First-principles data

## GaCa2AgTe4 (I-42m)
HSE06 hybrid DFT results
conduction-band effective mass: 0.22 m₀

## iron monosilicide (P6/mmm), lattice parameters set to FeGe values
HSE06 hybrid DFT results
DOS within ~0.2 eV of E_F: 0.301 states/eV per atom
spin polarization around the Fermi energy: -6.45 %
maximum atom-resolved spin moment: 2.881 Bohr magnetons

## ReTa5 (P4/mmm)
SevenNet-l3i5 (machine-learned potential) results
average volume per atom: 17.6 Å3/atom

## Hg4Cd4S7Se (P3m1)
r2SCAN meta-GGA results
remark: without LO-TO splitting
maximum zone-center phonon frequency (no LO-TO splitting): 288 cm^-1

## LiPt2B (P-3m1)
DFT (PBEsol) results
DOS within ~0.2 eV of E_F: 0.282 states/eV per atom
average band velocity magnitude at E_F: 5.590 10⁵ m/s
polarization-averaged intraband plasma energy: 4.883 eV
in-plane Drude plasma frequency: 5.278 eV
Drude plasma energy ħω_p along the c axis: 3.978 eV
product of resistivity and electron mean free path, averaged over directions: 16.50 10⁻¹⁶ Ω m²

## 1T-MnSe2 (P-3m1), +2.25% biaxial strain in the (0001) plane
vdW-DF-cx results
DOS within ~0.2 eV of E_F: 0.357 states/eV per atom
average band velocity magnitude at E_F: 3.865 10⁵ m/s
spin polarization around the Fermi energy: 36.37 %
maximum atom-resolved spin moment: 3.286 Bohr magnetons
strain energy: 5.436 meV per atom
average in-plane stress (tensile positive): 2.112 GPa
experiment: unstrained MnSe2 (cubic, Pa-3): ordered moment 5 μB (for Mn, 4.2 K)

## Ag4CuAu3As4 (I-42m)
MS-B86bl results
DOS within ~0.4 eV of E_F: 0.350 states/eV per atom

## YLa2Sc (P4/mmm)
DFT (PBEsol) results
average volume per atom: 31.0 Å3/atom

## RuGe2 (C2/m), pressurized to 20 GPa
r2SCAN meta-GGA results
lattice constant a: 8.773 Å
b-axis lattice constant: 2.961 Å
lattice constant c: 7.433 Å
ρ: 9.689 g/cm3
avg. NN distance r_NN: 2.414 Å
shortest Ru–neighbor distance in the first coordination shell: 2.432 Å

## Ni4Co4AsP3 (I4mm), pressurized to 2.5 GPa
PET-OMAD-S (machine-learned potential) results
average volume per atom: 11.0 Å3/atom

## ZrHf2C3 (I4/mmm)
HSE06 hybrid DFT results
DOS within ~0.2 eV of E_F: 0.090 states/eV per atom

## wolframite indium tantalate, +1% (001) biaxial strain, out-of-plane dimension fixed
DFT (PBEsol) results
remark: without LO-TO splitting
maximum zone-center phonon frequency (no LO-TO splitting): 782 cm^-1
experiment: unstrained InTaO4 (P2/c): highest zone-centre phonon 829 cm⁻¹ (powder, Raman scattering)

## HfSiC2 (Pmc21), ε_biax = -3.6% in the (001) plane
BLYP results
average volume per atom: 13.1 Å3/atom

## beta-Ni4Mo, ε_biax = -1.5% in the (001) plane
HSE06 hybrid DFT results
remark: without LO-TO splitting
maximum zone-center phonon frequency (no LO-TO splitting): 271 cm^-1

## lithium hafnium chloride (R-3)
r²SCAN+D3(BJ) results
ΔE_f: -2.18 eV/atom

## Al3CuNi2 (Cmmm)
MS1 results
ΔE_f: -0.58 eV/atom

## NiRhAl4 (I422)
HSE12s results
remark: without LO-TO splitting
maximum zone-center phonon frequency (no LO-TO splitting): 379 cm^-1

## Cs3TeO4F (P-43m), +1.5% biaxial strain in the (111) plane
WC results
computed min. direct gap: 3.265 eV

## GaMnO3 (P63/mmc), lattice parameters set to NiGaO3 values
optB86b-vdW results
net magnetization: 0.80 μB per atom

## GaAl2BP4 (P3m1), +1% biaxial strain in the (0001) plane
optPBE-vdW results
strain energy: 2.228 meV per atom
average in-plane stress (tensile positive): 1.892 GPa

## GaMn2B6 (R-3m)
PET-OMat-S (machine-learned potential) results
average volume per atom: 8.4 Å3/atom

## hcp ruthenium (P63/mmc), -2% uniaxial strain parallel to [1-100]
MS-PBEl results
DOS within ~0.2 eV of E_F: 0.752 states/eV per atom
average band velocity magnitude at E_F: 6.807 10⁵ m/s
axial stress under uniaxial loading (tensile positive): -11.99 GPa

## ZnCu2GeTe4 (I-4)
SevenNet-l3i5 (machine-learned potential) results
wavenumber of the lowest-lying optical phonon at the Brillouin zone centre (negative if imaginary): 51.16 cm^-1

## YSi2TaS8 (I-4m2)
r2SCAN meta-GGA results
conduction-band effective mass: 1.12 m₀

## Zn2Li2AsP (Cm)
vdW-DF-cx results
remark: doubtful: it includes the strain energy of another functional's geometry
ΔE_mix vs. P63mc LiZnAs and P63mc LiZnP: 3.836 meV per atom

## TlSiP (R3m)
TM results
remark: doubtful: it includes the strain energy of another functional's geometry
ΔE_f: 0.26 eV/atom

## Rb2PoCl6 (Fm-3m)
PET-MAD-S 1.6 (machine-learned potential) results
ΔE_f: -1.58 eV/atom

## HgI2 (Cmc21)
HSE06+D3 results
lattice constant a: 4.862 Å
b-axis lattice constant: 7.618 Å
lattice constant c: 14.12 Å
ρ: 5.769 g/cm3
avg. NN distance r_NN: 2.627 Å
shortest I–neighbor distance in the first coordination shell: 2.627 Å
experiment: a = 4.734, b = 7.408, c = 13.943 Å (on the paper's own axes), density 6.094 g/cm³ (β (yellow, orthorhombic))

## BeHgMgS3 (Imm2), -4.5% (001) biaxial strain, out-of-plane dimension fixed
DFT-LDA results
strain energy: 42.25 meV per atom
average in-plane stress (tensile positive): -8.234 GPa

## W2V3 (I4/mmm)
HSE06 hybrid DFT results
remark: without LO-TO splitting
maximum zone-center phonon frequency (no LO-TO splitting): 307 cm^-1

## InGaSe2 (R3m), on the lattice of InAlSe2
DFT (PBEsol) results
DOS within ~0.2 eV of E_F: 0.221 states/eV per atom
average band velocity magnitude at E_F: 5.850 10⁵ m/s

## PtPd3Sc2 (R-3m)
HSE06 hybrid DFT results
remark: without LO-TO splitting
maximum zone-center phonon frequency (no LO-TO splitting): 310 cm^-1